CAM-B3LYP run on AgIn2PSe2 [I-4m2, tetragonal], -0.5% biaxial strain in the (001) plane finished: calculated band gap = 3.53 eV
r2SCAN run on Ti4Fe intermetallic [I4/m, tetragonal], at 12 GPa finished: change in volume = -7.425 %
PET-OMat-S (machine-learned potential) run on HfZr3N4Se2 [Cm, monoclinic] finished: formation energy = -1.68 eV per atom
HSE06 run on NaLi3TiS4 (sodium lithium titanium sulfide) [P-43m, cubic] finished: calculated smallest direct gap = 4.002 eV
PET-OMat-S+D3(BJ) (machine-learned potential) run on Li2TaNbO4 (lithium tantalum niobium oxide) [P-3m1, trigonal], 2 + 2 superlattice finished: shear modulus (Hill average) = 100.8 GPa, Young's modulus (Hill average) = 250.8 GPa, Poisson's ratio (Hill average) = 0.245, longitudinal speed of sound in a polycrystal = 6.205 km/s, transverse speed of sound in a polycrystal = 3.608 km/s, elastic Debye temperature = 564.1 K
r2SCAN run on PbMgSSe [C2/m] finished: formation energy = -1.07 eV per atom
LDA run on Cs2PbF6 [P-3m1] finished: volume = 17.9 Å³ per atom
r2SCAN run on Mg2Sn2P3Sb [C2, monoclinic] finished: formation energy = -0.34 eV per atom
SevenNet-l3i5 (machine-learned potential) run on InGa3PSb2As [Pmm2, orthorhombic] (remark: without LO-TO splitting) finished: highest zone-center phonon = 317 cm⁻¹
r2SCAN run on PdMn8 intermetallic [I4/mmm, tetragonal], on the lattice of PdNi8 (remark: doubtful: a missing or small moment may come from starting with too little spin, or none) finished: lowest optical phonon at the zone centre (negative if imaginary) = 115.7 cm⁻¹
MS2 run on CaCu2AlS4 (calcium copper aluminum sulfide) [I-42m, tetragonal] (remark: doubtful: it includes the strain energy of another functional's geometry) finished: formation energy = -0.98 eV per atom
revTPSS run on wurtzite ZnTe [P63mc] finished: volume = 27.7 Å³ per atom; vs experiment: volume = 27.59 Å³/atom (diffraction)
r2SCAN run on Ni3In2Bi intermetallic [P-6m2, hexagonal] (remark: without LO-TO splitting) finished: highest zone-center phonon = 224 cm⁻¹
SCAN0 run on Hg3Zn5S5Se3 [P3m1, trigonal], +2.4% biaxial strain in the (0001) plane, other dimensions held finished: calculated band gap = 1.55 eV
HSE06 run on ScRh2Pt intermetallic [P4/mmm, tetragonal] finished: bulk modulus = 214 GPa
PBEsol run on CdHg2STe2 [P3m1, trigonal] finished: shear modulus (Hill average) = 14.19 GPa, Young's modulus (Hill average) = 38.59 GPa, elastic constant C11 = 69.06 GPa, elastic constant C12 = 35.69 GPa, elastic constant C13 = 31.88 GPa, elastic constant C33 = 75.12 GPa
r2SCAN+rVV10 run on SrCuAsF [P4/nmm, tetragonal] finished: volume = 17.8 Å³ per atom
DD-PBE0 run on BBr3 [P63/m] finished: calculated smallest direct gap = 7.298 eV
HSE06 run on SnPbGe2Si8 [P1, triclinic], +1.2% biaxial strain in the (010) plane finished: calculated smallest direct gap = 1.006 eV, energy relative to the unstrained cell = 3.449 meV/atom, mean in-plane stress, positive in tension = 1.985 GPa
PBEsol run on ScIrZn2 intermetallic [I4/mmm, tetragonal] finished: density of states within about 0.2 eV of the Fermi level = 0.345 states/eV per atom, mean Fermi velocity = 6.645 10⁵ m/s, shear modulus (Hill average) = 54.30 GPa, Young's modulus (Hill average) = 145.3 GPa, elastic constant C11 = 200.7 GPa, elastic constant C12 = 138.7 GPa
vdW-DF3-opt2 run on Zr4AuCu intermetallic [Cmmm, orthorhombic] finished: formation energy = -0.29 eV per atom
r2SCAN run on HfCu6Ga intermetallic [P4/mmm, tetragonal] finished: density = 9.850 g/cm³, mean distance to the nearest neighbour = 2.589 Å, lattice constant a = 5.491 Å, lattice constant c = 3.519 Å, mean distance from the Cu site to its 12 nearest neighbours = 2.663 Å
PBEsol run on K2SrSnTe4 (potassium strontium tin telluride) [I-42m, tetragonal] finished: bulk modulus = 18 GPa
PBEsol run on Li2LaScTe4 (lithium lanthanum scandium telluride) [P2/m, monoclinic] finished: formation energy = -1.24 eV per atom
PBEsol run on YScCuNi intermetallic [F-43m, cubic] finished: density of states within about 0.2 eV of the Fermi level = 0.727 states/eV per atom, mean Fermi velocity = 4.577 10⁵ m/s, shear modulus (Hill average) = 30.33 GPa, Young's modulus (Hill average) = 82.28 GPa, elastic constant C11 = 144.2 GPa, elastic constant C12 = 71.28 GPa
r2SCAN run on InGaAsSb [Cc, monoclinic] finished: formation energy = -0.31 eV per atom
PBEsol run on nickel germanide (NiGe) [P213, cubic] (remark: without LO-TO splitting) finished: highest zone-center phonon = 246 cm⁻¹
r2SCAN run on SnGe4SSe4 [R3m, rhombohedral] (remark: doubtful: it relaxed to a cell whose proportions differ from the given one's by over 8%) finished: formation energy = -0.22 eV per atom
PET-OMAD-S (machine-learned potential) run on WTiGeSi3 [P4/mmm] (remark: without LO-TO splitting) finished: highest zone-center phonon = 381 cm⁻¹
PBEsol run on ZrAgAl2 [P4/mmm] finished: bulk modulus = 115 GPa
HSE06 run on ZrPt2Ag intermetallic [I4/mmm, tetragonal] finished: density of states within about 0.2 eV of the Fermi level = 0.303 states/eV per atom, mean Fermi velocity = 6.779 10⁵ m/s, shear modulus (Hill average) = 83.47 GPa, Young's modulus (Hill average) = 219.3 GPa, elastic constant C11 = 258.6 GPa, elastic constant C12 = 154.8 GPa
HSE06 run on AgCuCdSnSe2S2 [P1, triclinic] finished: volume = 24.8 Å³ per atom